Calculations on hexagonal BiInS$_2$ (P$\bar{6}$m2) (at 1.5 GPa) with DFT-PBEsol yield an average volume per atom of 26.6 Å3/atom.
With PET-OMat-S (machine-learned potential), we obtain for tetragonal ordered K$_{0.5}$Na$_{0.5}$H (P4/mmm) an average volume per atom of 19.0 Å3/atom.
Calculations on tetragonal Fe$_3$Ge$_4$RuTm$_2$ (P$\bar{4}$m2) with DFT-PBE yield an average volume per atom of 16.4 Å3/atom.
With PET-OMat-S (machine-learned potential), we obtain for dhcp Au an average volume per atom of 18.0 Å3/atom. Measurements on Au (Fm-3m) find a volume of 16.88 Å³/atom (293 K, diffraction).
With DFT (LDA), we obtain for CrSi2 (P6422) (-1.2% uniaxial strain along [0001]) an average volume per atom of 11.3 Å3/atom. Experimentally, unstrained CrSi2 (P6422) has a volume of 12.02 Å³/atom (diffraction).
With DFT-PBEsol, we obtain for tetragonal MgNbO$_6$Ta (P4$_2$nm) an average volume per atom of 11.4 Å3/atom.
With DFT-PBE, we obtain for CoNiSi4 (C2/m) (-1.5% uniaxial strain along [001]) an average volume per atom of 13.0 Å3/atom.
Calculations on YSc2InN4 (Cmme) with DFT-PBEsol yield an average volume per atom of 12.3 Å3/atom.